Calculated properties

N12 run on NiTaGe(100) slab (#62), 12.4 Å thin film finished: computed bandgap energy = 0.00 eV
HSE06 run on GaCoRuGe(110) slab (#216), 6.2 Å thin film finished: computed bandgap energy = 0.00 eV
r2SCAN run on AgTaZr(100) slab (#129), 6.8 Å thin film finished: computed bandgap energy = 0.00 eV
HSE06+D3 run on SnCu2Cl6 (#146), free-standing 2D crystal, number of layers: 2 finished: computed bandgap energy = 2.40 eV
HSE06 run on V2IrTe6 (C2/m) finished: computed bandgap energy = 0.00 eV
HSE06 run on perovskite RuYO3(100) slab, 11.6 Å thin film finished: computed bandgap energy = 1.49 eV [observed: bulk RuYO3 (Pnma): band gap 0.07 eV (temperature dependence of resistivity)]
HISS run on SnSe (stannous selenide) (#11), free-standing 2D crystal, number of layers: 2 (remark: doubtful: the cells may differ in a second way, such as a distortion that only some of them made, so their differences needn't come from the stated change) finished: computed bandgap energy = 1.52 eV [observed: SnSe (alpha phase monolayer, staggered black-phosphorus type, Pnma): band gap 2.12 eV (monolayer, film, 4.2 K, scanning tunneling spectroscopy)]
HSE06 run on ZnK4Sb2(11-20) slab (#166), 14.8 Å thin film finished: computed bandgap energy = 1.00 eV